When NbReS8W2 (#25) (+1.6% strain along [001], no Poisson relaxation) is calculated with HSE06@PBE, the theoretical band gap is 1.08 eV.

We ran PET-OMAD-S (machine-learned potential) on Nb2CN (Imma) and found that its formation energy is -0.95 eV/atom.

We ran PBE on Cu3Ag3Sn2 (P4mm) (at 10 GPa) and found that its lattice constant a is 3.250 Å, its lattice constant c is 12.01 Å, its density is 9.839 g/cm³, its mean distance to the nearest neighbour is 2.706 Å, its shortest distance from Cu to its first shell of neighbours is 2.663 Å and its longest distance from Cu to its first shell of neighbours is 3.250 Å.

We ran PBEsol on cobaltous sulfide (#194) and found that its density of states within about 0.4 eV of the Fermi level is 0.943 states/eV per atom.

We ran PBEsol on Ba3HfO9Zr2 (#65) (remark: doubtful) and found that its hole mass (harmonic mean over directions) is 1.165 m_e.

We ran PBEsol on MnP-type NiSi (Pnma) (at 6 GPa) and found that its longest distance from Ni to its first shell of neighbours is 2.627 Å and its change in volume is -3.047 %.

When ordered AlAs0.5Sb0.5 (#160) is calculated with r2SCAN, the mean electron effective mass is 0.13 m_e.

We ran HSE06 on lead(II) titanate (#127) and found that its theoretical band gap is 2.77 eV.

We ran PBEsol on stannous sulfide (#62) and found that its volume is 23.5 Å³/atom. When SnS (Pnma) is measured, the volume is 24.31 Å³/atom (diffraction).

When BiIn2P (#160) is calculated with PBE, the density is 5.923 g/cm³, the mean distance to the nearest neighbour is 2.684 Å, the lattice constant a is 4.506 Å, the lattice constant c is 22.47 Å and the mean distance from the Bi site to its 4 nearest neighbours is 2.899 Å.

We ran PBEsol on a 2D form of S4SnTa (in-plane strain: +1%, biaxial) and found that its work function is 5.56 eV.

When La2Ag4MgCd (P4/mmm) is calculated with PBE, the formation energy is -0.28 eV/atom.